DFT-PBEsol gives AgPbSn (space group Fmmm, no. 69) a ΔEf of 0.0 eV per atom.
revPBE predicts that BaCaCu4O4 (space group I-4m2, no. 119) (remark: doubtful: it includes the strain energy of another functional's geometry) has a ΔEf of -1.2 eV per atom.
DFT (LDA) predicts that Ti5Ge3 (space group P63/mcm, no. 193) (under uniaxial strain of -3% in the [1-100] direction) has an electronic DOS in a window of about ±0.4 eV centered on the Fermi energy of 0.741 states/eV per atom.
EAM (force field) gives Ti3MoAl8 (space group Imm2, no. 44) (remark: without LO-TO splitting) an ω_max(Γ) of 282 cm-1.
SevenNet-0+D3(BJ) (machine-learned potential) predicts that Sr2HfSnO6 (space group C2/m) has a bulk modulus B0 of 153 GPa.
optB88-vdW gives WMo2S6 (space group Cm, no. 8) (under uniaxial strain of +1.5% in the [010] direction, other dimensions fixed) a total energy per atom referenced to zero strain of 2.788 meV per atom and a σ (uniaxial, tension positive) of 3.169 GPa.
DFT-PBEsol predicts that RbCl (space group Pm-3m, no. 221) (ε_biax = +1.2% in the (110) plane) (remark: without LO-TO splitting) has an ω_max(Γ) of 104 cm-1. In experiments on RbCl (Fm-3m), the highest zone-centre phonon is 118 cm⁻¹ (film, far-infrared transmission).
DFT-r2SCAN predicts that face-centered cubic Co has a DOS at EF of 0.621 states/eV per atom, an average vF of 5.579 10⁵ m/s, a near-EF spin polarization of -59.02 %, an isotropic shear modulus μ (Hill approximation) of 106.2 GPa, a Young's modulus E in the Hill approximation of 272.1 GPa and an elastic stiffness constant C11 of 280.8 GPa. When it is measured, the Young's modulus is 199.7 GPa (β (fcc), 298 K) and the C11 is 225 GPa (298 K). When Co (P63/mmc) is measured, the shear modulus is 76.3 GPa.